{"compound": "fluorite-type strontium difluoride", "method": "rSCAN", "computed E_gap [eV]": 7.6}
{"compound": "Ta2O5 (tantalum(V) oxide)", "space_group": "Pmmn", "system": "uniaxial [010] strain of -0.75%", "method": "HSE06@PBE", "computed E_gap [eV]": 4.1, "measured": "unstrained Ta2O5 (phase not stated): band gap 3.9 eV"}
{"compound": "Co2Mn", "space_group": "P-3m1", "system": "at p = 5 GPa", "method": "r²SCAN", "computed E_gap [eV]": 0.0}
{"compound": "Sr6SiGeO2", "space_group": "Imm2", "system": "constrained to the Ca6SiGeO2 lattice", "method": "GGA-PBE", "computed E_gap [eV]": 0.0}
{"compound": "PdCaF4", "space_group": "I4/mcm", "method": "AM05+U", "computed E_gap [eV]": 1.0}
{"compound": "LiHTa2O6", "space_group": "R3", "method": "HSE", "computed E_gap [eV]": 5.0}
{"compound": "LiNaI2O6", "space_group": "Pc", "method": "HSE", "computed E_gap [eV]": 3.4}
{"compound": "SnGeTe2", "space_group": "Cm", "method": "GW (G₀W₀@LDA)", "remark": "doubtful: the step to a band edge, which was taken from another method's bands, may not hold here", "computed E_gap [eV]": 0.3}
{"compound": "Cr3TaNb2C6", "space_group": "P-6", "method": "optB88-vdW", "computed E_gap [eV]": 0.0}
{"compound": "CuPt-ordered InGaSb2", "space_group": "R3m", "system": "+1% biaxial strain in the (0001) plane", "method": "GGA-PBEsol", "computed E_gap [eV]": 0.0, "measured": "unstrained Ga0.5In0.5Sb (alloy, F-43m): band gap 0.43 eV"}
{"compound": "SnPbCO", "space_group": "P3m1", "method": "r²SCAN", "computed E_gap [eV]": 0.0}
{"compound": "Mo3NbSe2Te6", "space_group": "Imm2", "method": "r2SCAN+rVV10", "computed E_gap [eV]": 0.0}
{"compound": "NaBiTi2O6", "space_group": "R3", "system": "-0.8% uniaxial strain along [0001]", "method": "HSE", "computed E_gap [eV]": 4.0, "measured": "unstrained Na0.5Bi0.5TiO3 (alloy, R3c): optical gap 3.03 eV (ceramic, UV-visible)"}
{"compound": "Zn3As2S2Cl8", "space_group": "C2/m", "system": "at 4 GPa", "method": "HSE06@PBE", "computed E_gap [eV]": 3.4}
{"compound": "InSc2N3", "space_group": "Immm", "system": "at p = 4 GPa", "method": "r2SCAN+rVV10", "computed E_gap [eV]": 1.5}
{"compound": "MnCaSi", "space_group": "P4/nmm", "system": "uniaxial strain ∥ [001]: +1.5%, transverse dimensions constant", "method": "DFT-LDA", "computed E_gap [eV]": 0.0}
{"compound": "ZrBr2 (zirconium(II) bromide)", "space_group": "Fm-3m", "method": "GGA-PBEsol", "computed E_gap [eV]": 0.0}
{"compound": "InBiSe2Te", "system": "2D form", "method": "GGA-PBE", "computed E_gap [eV]": 0.9}
{"compound": "Pb2NiMnY2", "space_group": "P-4m2", "method": "r²SCAN", "computed E_gap [eV]": 0.0}
{"compound": "Bi2Te3 (bismuth(III) telluride)", "system": "2D form", "method": "GGA-PBEsol", "computed E_gap [eV]": 0.9}
{"compound": "MoW3Se8", "space_group": "Pmm2", "system": "uniaxial [100] strain of +1.6%", "method": "HSE06@PBE", "computed E_gap [eV]": 1.3}
{"compound": "K2AgF4", "space_group": "I4/mmm", "system": "-0.75% biaxial strain in the (110) plane", "method": "vdW-DF-C09", "computed E_gap [eV]": 0.0}
{"compound": "AlGaIn2S6", "space_group": "Cm", "method": "HSE06@PBE", "computed E_gap [eV]": 2.0}
{"compound": "MoTaC2", "space_group": "R-3m", "system": "at p = 9 GPa", "method": "GGA-PBE", "computed E_gap [eV]": 0.0}
{"compound": "GaAl3O6", "space_group": "R3", "method": "MS2", "computed E_gap [eV]": 5.2, "measured": "GaAl3O6 (alloy, R-3c): band gap 7.88 eV (film, XPS energy-loss onset)"}
{"compound": "SnSi2O6", "space_group": "C222", "method": "HSE06@PBE", "computed E_gap [eV]": 5.0}
{"compound": "rocksalt scandium mononitride", "space_group": "Fm-3m", "method": "HSEsol", "computed E_gap [eV]": 0.8, "measured": "band gap 0.9 eV"}
{"compound": "cubic AgTaO3", "method": "LAK", "computed E_gap [eV]": 0.0}
{"compound": "ZrHfPb2O6", "space_group": "Pmm2", "system": "constrained to the Pb2HfTiO6 lattice", "method": "GGA-PBE", "computed E_gap [eV]": 2.3}
{"compound": "Mg2ZnO3", "space_group": "P-3m1", "system": "+2% uniaxial strain along [0001]", "method": "HSE06@PBE", "computed E_gap [eV]": 4.5}
{"compound": "Ni3PtGeSi3", "space_group": "Pm", "method": "LAK", "computed E_gap [eV]": 0.0}
{"compound": "CdSiAs2 (cadmium silicon diarsenide)", "space_group": "P3m1", "system": "at p = 2 GPa", "method": "r²SCAN", "computed E_gap [eV]": 0.0, "measured": "CdSiAs2 (I-42d) at ambient pressure: band gap 1.6 eV"}